Computed values

At the PBE level, TaWCN [P3m1] shows a density of states within about 0.2 eV of the Fermi level of 0.299 states/eV per atom and a mean Fermi velocity of 2.923 10⁵ m/s.
According to LDA, EuScAl8 [C2/m] has a volume of 19 Å³ per atom.
According to HSE06, rhombohedral aluminium carbide (under biaxial strain of -1.5% in the (0001) plane) has a calculated smallest direct gap of 2.938 eV.
According to SevenNet-0 (machine-learned potential), NiIn2 [I4/mmm] has a volume of 19 Å³ per atom.
According to PBE, BaPb2As2O8 [P1] (under biaxial strain of +1% in the (010) plane) has an electron effective mass of 0.52 electron masses.
At the MACE-MPA-0 (machine-learned potential) level, CrFeNiCu [P4mm] shows an elastic constant C44 of 120.3 GPa, a Poisson's ratio (Hill average) of 0.324, a longitudinal speed of sound in a polycrystal of 5.549 km/s, a transverse speed of sound in a polycrystal of 2.829 km/s and an elastic Debye temperature of 417.6 K.
According to MACE-MPA-0 (machine-learned potential), RuNi3Si4 [Pm] has a volume of 13 Å³ per atom.
In experiments on SnO2 (P42/mnm), the electronic permittivity is 4.05 (average over crystal directions). At the PBEsol level, stannic oxide (SnO2) [P3_221] shows a lowest optical phonon at the zone centre (negative if imaginary) of 96.23 cm⁻¹ and a mean electronic relative permittivity of 3.971.